r2SCAN+U run on RhVO4 (P2/c) finished: volume = 9.9 Å³/atom
r2SCAN+U run on NiMn4O5 (R-3m) finished: volume = 10.6 Å³/atom
B3LYP run on SnTi2O6 (C2/m, #12) finished: volume = 11.9 Å³/atom
DFT (r2SCAN) run on ZnHg3Mg4Li8P8 (P-4, #81) finished: volume = 18.0 Å³/atom
r2SCAN+U+rVV10 run on sodium hexachlorotitanate (Na2TiCl6) (P-3m1, #164) finished: volume = 23.8 Å³/atom
r2SCAN+rVV10 run on L12 InLa3 (Pm-3m, #221) finished: volume = 32.0 Å³/atom [experiment: volume 32.88 Å³/atom (diffraction)]
DFT (r2SCAN) run on SnAl2ZnN4 (P-42m, #111) finished: volume = 11.8 Å³/atom
r2SCANh run on LaAgTi2O6 (R32) finished: volume = 11.6 Å³/atom
DFT (r2SCAN) run on CdIr3O8 (Cmmm) finished: volume = 11.3 Å³/atom
DFT (r2SCAN) run on NiBe7 (Fm-3m) finished: volume = 8.2 Å³/atom
DFT (r2SCAN) run on AlPt2O2 (P-3m1, #164) finished: volume = 11.5 Å³/atom
r2SCAN+rVV10 run on Cs2RbBiTe3 (P213) finished: volume = 47.1 Å³/atom
r2SCAN+rVV10 run on SnIn3MgP5 (P2_1, #4) finished: volume = 25.2 Å³/atom
DFT (r2SCAN) run on Rb5SnP3 (Pnma) finished: volume = 36.8 Å³/atom
r2SCAN+rVV10 run on MgLi4Te3 (R-3m, #166) finished: volume = 23.3 Å³/atom
DFT (r2SCAN) run on BeGeTeO6 (P4_2nm, #102) finished: volume = 9.4 Å³/atom